Calculated properties

Task: estimate the r²SCAN+D3(BJ) result for In5GaTe3Se3 (Cm).
Answer: formation energy per atom -0.54 eV/atom

Task: estimate the PBE result for a neutral Hf vacancy (VHf) in HfTiSi4 (hafnium titanium silicide) (Amm2) (calculated in a cell of 30 atoms).
Answer: average outward breathing displacement of the defect's nearest neighbours -0.127 angstrom and largest displacement of a host atom 0.232 angstrom

Q: What does PBEsol give for a (100)-oriented surface of AuCuSn8 intermetallic (C222) (d_slab = 6.4 Å) (remark: doubtful)?
A: The N(E) within ~0.2 eV of E_F is 0.385 states/eV per atom.

Task: estimate the PBE result for the (110) surface of HfSnS4 (Imma) (5.1 Å film).
Answer: CBM depth below vacuum 4.99 eV

Task: estimate the PBE result for TiSiO4 (Cmmm) (remark: doubtful: it includes the strain energy of another functional's geometry).
Answer: formation energy per atom -2.70 eV/atom

Q: What does r²SCAN give for a neutral Al vacancy (VAl) in In2AlP2Sb (P-3m1) (calculated in a cell of 24 atoms)?
A: The N(E) within ~0.4 eV of E_F is 0.360 states/eV per atom.

In experiments on PbPSe3 (P21/c), a = 6.91, b = 7.66, c = 11.819 Å (on the paper's own axes).
Task: estimate the PBEsol result for PbPSe3 (P21/c).
Answer: lattice parameter along the a axis 6.944 angstrom, unit-cell edge length b 7.615 angstrom and lattice parameter c 11.67 angstrom

Q: What does PBE give for the (001) surface of WPt (Pmma) (15.0 Å film)?
A: The surface energy per unit area is 2.22 J m⁻².